compound & space group & case & theory & result & experiment \\
\hline
strontium orthoplumbate & I4/mmm & on the lattice of Sr2GeO4 & RS-DDH+SOC & calculated band gap 3.77 eV & unstrained Sr2PbO4 (orthorhombic Pbam): band gap 1.75 eV (powder, 300 K, UV-Vis diffuse reflectance) \\
NbRuIrCu & Pmmm & - & r2SCAN meta-GGA & density 13.15 g/cm³; mean distance to the nearest neighbour 2.669 Å; lattice constant a 3.618 Å; lattice constant b 3.923 Å; lattice constant c 4.002 Å; mean distance from the Cu site to its 12 nearest neighbours 2.723 Å & - \\
LuAlSi & I41md & - & r2SCAN+SOC & formation energy -0.54 eV/atom & - \\
Ni2ZrGe2 & I4/mmm & - & r2SCAN meta-GGA & resistivity at 300 K 18.9 μΩ cm & - \\
SrMg2PtPb & I4mm & - & r2SCAN+SOC & density of states within about 0.2 eV of the Fermi level 0.550 states/eV per atom & - \\
MgZrNi2 & Fm-3m & +1.5% shear strain between [001] and [110] & PBEsol+SOC & density of states within about 0.2 eV of the Fermi level 0.716 states/eV per atom; mean Fermi velocity 4.465 10⁵ m/s & - \\
potassium lutetium sulfide & R-3m & - & HSE06 hybrid DFT & calculated band gap 3.38 eV & optical gap 4.03 eV (at room temperature, by photoluminescence excitation, on Eu-doped single-crystalline platelets) \\
Ta2W5 & R-3m & - & DFT (PBEsol) & bulk modulus 289 GPa & - \\
cooperite (platinous sulfide) & - & -1.5% biaxial strain in the (100) plane & PET-MAD-S 1.6 (machine-learned potential) & volume 18.3 Å³/atom & unstrained PtS (P42/mmc): volume 18.36 Å³/atom (diffraction) \\
LaPtAsO & P4/nmm & - & r2SCAN meta-GGA & density 9.392 g/cm³; mean distance to the nearest neighbour 2.457 Å; lattice constant a 4.275 Å; lattice constant c 8.223 Å; mean distance from the Pt site to its 4 nearest neighbours 2.497 Å & - \\
Zr2As & I4/mmm & at 16 GPa & DFT (PBEsol) & lowest optical phonon at the zone centre (negative if imaginary) 108.8 cm⁻¹ & - \\
Ca2GaSbO6 & I4/m & - & r2SCAN meta-GGA & mean electronic relative permittivity 3.890; long-wavelength refractive index (mean over directions) 1.972; birefringence (extraordinary less ordinary index) 0.019 & - \\
ordered CaMg2Te2.5S0.5 & C2/m & - & GAM & hole mass (harmonic mean over directions) 0.350 m_e; energy of mixing from CaMg2S3 and CaMg2Te3 in the P-3m1 structure 58.13 meV/atom & - \\
Ni7Al & I4/mmm & +0.75% biaxial strain in the (100) plane & DFT (PBEsol) & lowest optical phonon at the zone centre (negative if imaginary) 149.2 cm⁻¹ & - \\
LiPbIrH6 & F-43m & - & DFT-LDA & volume 10.2 Å³/atom & - \\
Ti2MoNbRu4 & P4/mmm & - & MACE-MPA-0 (machine-learned potential) & bulk modulus 223 GPa & - \\